Simulation summary

tetragonal LiAlSiS4 in I-4; DD-RSH-CAM; theoretical excess of the least direct gap over the band gap by DD-RSH-CAM 0.18 eV
Na3YBr6 in P21/c; r2SCAN; bulk modulus 19 GPa
orthorhombic Ba2HgSb2 in Ibam; PBE; formation energy -0.84 eV/atom
VMoO5 in P4/nmm, bands: r2scan, kelvin: 600; r2SCAN+DMFT on the frontier bands at 600 K; instantaneous local moment along one axis by DMFT on the frontier bands 0.99 μB
monoclinic AuIrTeBr2 in C2/m; r2SCAN+rVV10; density 8.04 g/cm³; cohesive energy 3.64 eV/atom
rhombohedral BaGd2Th2O8 in R-3m; r2SCAN; formation energy -3.75 eV/atom
rhombohedral Ti3Ni2Be7 in R-3m; r2SCAN; largest atomic moment 0.87 μB; magnetisation 0.28 T; size of the spin polarisation at Fermi level 8 %; lead of parallel spins over the best other order 29 meV per magnetic atom
2H-cobalt oxyhydroxide; PBE; density 4.89 g/cm³; energy above competing phases 7 meV/atom; cohesive energy 4.42 eV/atom; vs experimental value: density = 4.912 g/cm³ (heterogenite, calculated from X-ray cell)
tetragonal Cs3ScCl6 in I4/m; HSE06; theoretical least direct gap 5.70 eV
rhombohedral Tl6SnI10 in R3; r2SCAN+rVV10; theoretical band gap 1.55 eV
monoclinic NiFe5O8 in C2/m; r2SCAN+U; density 5.23 g/cm³; energy above competing phases 0 meV/atom
tetragonal Eu6PbSnO2 in P4/mmm; r2SCAN; theoretical band gap 0.00 eV
orthorhombic SrI2·H2O in Pnma; r2SCAN+rVV10; density 4.45 g/cm³; energy above competing phases -21 meV/atom; cohesive energy 3.62 eV/atom
tetragonal Y2BiO2 in I4/mmm; PBE; formation energy -2.69 eV/atom
MgV2F6 in P1; r2SCAN+U (remark: the magnetic order is undecided); net magnetic moment 0.33 μB/atom
rhombohedral ZrCo2 in R-3m; r2SCAN; formation energy -0.20 eV/atom; vs experimental value: ZrCo2 (Fd-3m): formation enthalpy = -107 kJ/mol (298 K, direct synthesis calorimetry)
tetragonal Pd2CuAl in P4/mmm; r2SCAN; density 9.28 g/cm³; energy above competing phases 18 meV/atom; cohesive energy 4.54 eV/atom; states at Fermi level 0.18 per eV per atom
triclinic Hf(TeO3)F2 in P-1; r2SCAN+D4; volume 12.3 Å³/atom
trigonal K2FeO4 (potassium ferrate) in P-3m1; r2SCAN; net magnetic moment 0.00 μB/atom
orthorhombic Ba2NiSi2 in Cmcm; r2SCAN; formation energy -0.48 eV/atom
RbBaBr3 in Pnma; r2SCAN+rVV10; volume 41.3 Å³/atom
rhombohedral Ni2ScRuO6 in R3; r2SCAN+U; formation energy -1.83 eV/atom
orthorhombic WRhB in Pnma; PBE; formation energy -0.27 eV/atom
orthorhombic Cs5NaSe3 in Amm2; HSE06; theoretical least direct gap 2.80 eV
Eu2Zn2Sb2O in P-4m2; PBE; formation energy -1.06 eV/atom
triclinic LuHfNbO6 in P-1; HSE06 with spin-orbit coupling; theoretical band gap 4.93 eV
hexagonal Cs2O (cesium oxide) in P-62m; PBE; volume 32.6 Å³/atom; vs experimental value: Cs2O (R-3m): volume = 33.10 Å³/atom (diffraction)
LaMgAl2 in Cmcm; r2SCAN; net magnetic moment 0.00 μB/atom
cubic RaBaHf2O6 in Fm-3m; HSE06; electronic permittivity 4.17; lowest optical vibration at Γ 95 cm⁻¹; highest vibration at Γ, with the longitudinal shift 804 cm⁻¹
trigonal TiCl2 (titanium dichloride) in P-3m1; rev-vdW-DF2; density 3.42 g/cm³; energy above competing phases 109 meV/atom; states at Fermi level 0.77 per eV per atom; vs experimental value: density = 3.13 g/cm³ (C6)
LiCaP in P63/mmc; r2SCAN; density 2.24 g/cm³; energy above competing phases 25 meV/atom; cohesive energy 3.52 eV/atom
monoclinic RbK5Na4Lu14O26 in Pm; r2SCANh; volume 14.3 Å³/atom